Bi2O4RbTl in No. 5, +2% [100] uniaxial strain, lateral dimensions fixed by HSE06@PBE => computed bandgap 3.14 eV
GaS (gallium(II) sulfide), 2D form by HSE06@PBE => computed bandgap 3.27 eV
Mo3RuSi8 in No. 65 by PBE+rVV10L => computed bandgap 0.00 eV
GeO3Zr in No. 38, with the lattice vectors of GeSnO3 by PW91 => computed bandgap 2.49 eV
MoReS4, 2D form, under an in-plane biaxial strain of -1.5% by r2SCAN+SOC => computed bandgap 0.00 eV
HfSeTe in No. 156, P = 2 GPa by LAK => computed bandgap 0.00 eV
BrIPb in No. 160, +2.4% biaxial strain parallel to (0001), zero out-of-plane strain by HSE06@PBE => computed bandgap 3.17 eV
SnGe3 in P3m1, +2.4% uniaxial strain along [0001] by HSEsol (remark: doubtful: the step to a band edge, which was taken from another method's bands, may not hold here) => computed bandgap 0.00 eV
SiGe in R-3m by HSE06@PBE => computed bandgap 0.96 eV; vs experimental value: Si0.5Ge0.5 (alloy, amorphous): optical gap 1.43 eV (film, hydrogenated a-Si,Ge:H, about 50 at.% Ge, magnetron sputtered, Tauc plot)
Mo2Se3Te in No. 156, -1% axial strain in the [11-20] direction by vdW-DF-C09 => computed bandgap 0.60 eV; vs experimental value: Mo2Se3Te (alloy, P63/mmc): optical gap 1.42 eV (1 layer, photoluminescence peak)
MgGeTe3 in Pm, -2.4% biaxial strain in the (001) plane by DFT (LDA) (remark: doubtful: the gap is so narrow that the bands may be crossed or inverted) => computed bandgap 0.07 eV
CaZrO3 (calcium zirconium oxide) in No. 156, +2% biaxial strain parallel to (0001) by DFT-PBE => computed bandgap 3.47 eV